Calculated properties

BLYP gives NaIn₂Cl₃ (Immm) (remark: doubtful: it relaxed to a cell whose proportions differ from the given one's by over 8%) a calculated energy gap of 2.26 eV.

r²SCAN predicts that RbTlHgS2 (P2/c) has a volume per atom of 34.1 Å3/atom.

HSE gives ZrZnGa₂ (P4/mmm) (at 1.5 GPa) a lowest optical phonon frequency at Γ (imaginary shown as negative) of 130.4 1/cm.

GGA-PBEsol gives MgYNi2Si2 (P-3m1) (remark: without LO-TO splitting) a maximum zone-center phonon frequency (no LO-TO splitting) of 367 1/cm.

optB86b-vdW predicts that Ta₅Mo₃ (Pmm2) has a DOS within ~0.2 eV of EF of 0.823 states/eV per atom.

vdW-DF3-opt1 predicts that Sr4TeS3 (Pm-3m) has an average electron effective mass of 0.38 mₑ.

HSE predicts that HfCuSi₂ (P4/nmm) (-2.4% biaxial strain in the (001) plane) has a DOS within ~0.2 eV of EF of 0.292 states/eV per atom, an E_strained − E_unstrained of 14.44 meV per atom and a mean in-plane stress σ∥ (positive = tensile) of -6.276 GPa.

TM gives Ti₂N (P3̄m1) a DOS within ~0.2 eV of EF of 1.022 states/eV per atom and a mean Fermi velocity ⟨vF⟩ of 2.206 10⁵ m/s.

MACE-MPA-0 (machine-learned potential) gives YCu₂GeAs (I4mm) an enthalpy of formation of -0.54 eV/atom.

r²SCAN predicts that InBPSb (R3m) (-1.5% uniaxial strain along [0001], other dimensions held) has an avg. NN distance rNN of 2.188 Å, a shortest Sb–neighbor distance in the first coordination shell of 2.383 Å and a maximum distance from Sb to its first-shell neighbors of 2.383 Å.

PET-MAD-S 1.6 (machine-learned potential) gives BiNbO₄ (C2/c) (remark: without LO-TO splitting) a maximum zone-center phonon frequency (no LO-TO splitting) of 740 1/cm. Experimentally, BiNbO4 (Pnna) has a highest zone-centre phonon of 894 cm⁻¹ (powder, Raman scattering at room temperature).

WC predicts that MgHgSi2P4 (I-4) has a harmonic mean of the directional hole effective masses of 0.357 mₑ.